## La12AsPS10 (space group C2/m, #12)
r²SCAN results
volume: 26.0 Å³ per atom

## Sc2PN (space group P4/mmm, #123)
RPA@r2SCAN results
energy of mixing from ScN and ScP in the Fm-3m structure: 432.3 meV/atom

## Ag4Cl3Br (space group I-42m, #121), substitutional Te impurity at the Cl site (Te(Cl)) (site 2 of 2), 1 in 12
r²SCAN results
substitution energy: 1.75 eV

## CoPt2Ni (space group Pmm2), neutral Pt-on-Ni antisite, 32-atom cell
r²SCAN results
density of states within about 0.4 eV of the Fermi level: 0.912 states/eV per atom
spin polarisation near the Fermi level: -59.42 %
net spin moment of the cell: 28.53 μB
largest spin moment on one atom: 2.185 μB

## Sr2SO5 (space group C2)
MS1 results
energy of formation: -1.75 eV per atom

## thortveitite-type Lu2Si2O7, substitutional H impurity at the O site (H(O)) (site 3 of 3), 1 in 28
HSE results
substitution energy: 6.90 eV

## InAlBP3 (space group Imm2), (010) surface, 3.7 Å film
HSE results
calculated band gap: 1.72 eV

## Sc2MgN(10-10) slab (space group P6_3/mmc, #194), 13.9 Å film
LDA results
remark: doubtful: it includes the strain energy of another functional's geometry
surface energy: 1.59 J/m²

## HgCdTe2 (space group P3m1, #156), neutral Te-site vacancy (V(Te)) (site 2 of 6), 36-atom cell
B3LYP results
calculated widest gap near the Fermi level: 1.016 eV
calculated gap between filled and empty levels: 1.016 eV

## Mg3Si2 (space group P4_32_12, #96)
PET-MAD-S 1.6 (machine-learned potential) results
lowest optical phonon at the zone centre (negative if imaginary): 78.81 cm⁻¹

## MnCo4Ni2 (space group Cm)
r²SCAN results
remark: doubtful
volume: 11.2 Å³ per atom

## WVAs8 (space group C2, #5)
r2SCAN+SOC results
calculated band gap: 0.00 eV

## MnAgBr3 (space group C2/m, #12), substitutional Hg impurity at the Ag site (Hg(Ag)), 25% Hg
PBEsol+U results
net spin moment of the cell: 19.06 μB
largest spin moment on one atom: 4.597 μB

## SnHf2Se6 (space group P-31m, #162), nanosheet, 4 layers
HSE06+D3 results
ionization potential: 6.34 eV

## CoTeI, nanosheet
GGA-PBEsol results
ionization potential: 4.84 eV

## Al5Cu7Zr (space group Cm, #8), neutral Al-site vacancy (V(Al)) (next to 4 Al, 6 Cu and 2 Zr), 26-atom cell
LDA results
density of states within about 0.4 eV of the Fermi level: 0.404 states/eV per atom

## WOF3, substitutional Ta impurity at the W site (Ta(W)) in a sheet, 1 in 4
HSE results
work function: 5.39 eV

## CoI2O6(001) slab (space group P2_1, #4), 9.3 Å film
HSE results
calculated band gap: 4.44 eV
lab value: bulk CoI2O6 (P21): band gap = 3.7 eV (powder, optical absorption edge)

## CuNi5(110) slab (space group P4/mmm, #123), 6.9 Å film
r2SCAN+rVV10 results
work function: 4.92 eV

## HfVS2Se2 (space group Cm), sheet, 1 layer
HSE06+D3(BJ) results
net moment: 0.19 μB per atom

## Pt3CuAu2La2 (space group Cm, #8)
PET-MAD-S 1.6 (machine-learned potential) results
transverse speed of sound in a polycrystal: 1.400 km/s
elastic Debye temperature: 172.1 K

## HfTiGe (space group I4/mmm), (001) surface, 22.1 Å film
WC results
density of states within about 0.2 eV of the Fermi level: 0.951 states/eV per atom

## CuNa2N (space group P4/mmm, #123)
HSE results
remark: doubtful: it includes the strain energy of another functional's geometry
energy of mixing from Cu3N and Na3N in the Pm-3m structure: -211.8 meV/atom

## NiRhTi2Sb2 (space group R3m, #160)
PET-OMat-S (machine-learned potential) results
bulk modulus: 127 GPa

## Sc4SiSe3 (space group I4/mmm), (100) surface, 8.1 Å film
r²SCAN results
work function: 3.25 eV

## Zn3Ni2Hf2(100) slab (space group C2/m, #12), 4.1 Å film
GGA-PBEsol results
density of states within about 0.2 eV of the Fermi level: 0.920 states/eV per atom

## Ba2AuSi (space group R3m)
r²SCAN results
volume: 39.6 Å³ per atom

## Y2MgTe4 (space group I4_1/amd, #141), substitutional Bi impurity at the Te site (Bi(Te)), 1 in 16
AM05 results
remark: doubtful: it includes the strain energy of another functional's geometry
substitution energy: 2.32 eV

## Zn4AuP7 (space group P1), far pair
HSE results
calculated widest gap near the Fermi level: 0.524 eV
calculated gap between filled and empty levels: 0.524 eV

## rock-salt InSe (space group Fm-3m), Gd substituting for In, 1 in 16
HSE results
net spin moment of the cell: 7.412 μB
largest spin moment on one atom: 6.895 μB

## Hf6ZrNbN8 (space group P3m1)
PET-OMAD-S (machine-learned potential) results
bulk modulus: 251 GPa

## RuTaGe(11-20) slab (space group P-6m2, #187), 10.6 Å film
WC results
remark: doubtful: it includes the strain energy of another functional's geometry
surface energy: 2.52 J/m²